Computed values

monoclinic Ag2CdSiSe3Te [Cm], (100) biaxial strain, ε = -3% by hybrid DFT (HSE06) -> atomic volume 26 Å^3/atom
NaAgC2 [P4/mmm] by DFT (LDA) -> atomic volume 17 Å^3/atom
macedonite (PbTiO3), +1.5% [110] uniaxial strain by SevenNet-l3i5+D3(BJ) (machine-learned potential) -> atomic volume 13 Å^3/atom; vs experiment: unstrained PbTiO3 (P4mm): volume = 12.68 Å³/atom (298 K, diffraction)
monoclinic ordered InSe0.5S0.5 [Cm] by rev-vdW-DF2 -> atomic volume 25 Å^3/atom